DFT (PBEsol) run on GaAl2BN4 [R3m] finished: hole mass (harmonic mean over directions) = 0.631 m_e, shear modulus (Hill average) = 92.78 GPa, Young's modulus (Hill average) = 243.7 GPa, elastic constant C11 = 322.1 GPa, elastic constant C12 = 198.8 GPa
hybrid DFT (HSE06) run on scheelite-type ScVO4 finished: computed smallest direct gap = 3.937 eV; vs lab value: ScVO4 (I41/amd): optical gap 3.49 eV (77 K, lowest band of the luminescence excitation spectrum)
optPBE-vdW run on ScCu4Cd [F-43m] finished: volume = 15 Å³/atom
PET-OMat-S (machine-learned potential) run on Zn4SeS2Te [Cm], +1.2% uniaxial strain along [100] finished: lowest optical phonon at the zone centre (negative if imaginary) = 44.67 cm⁻¹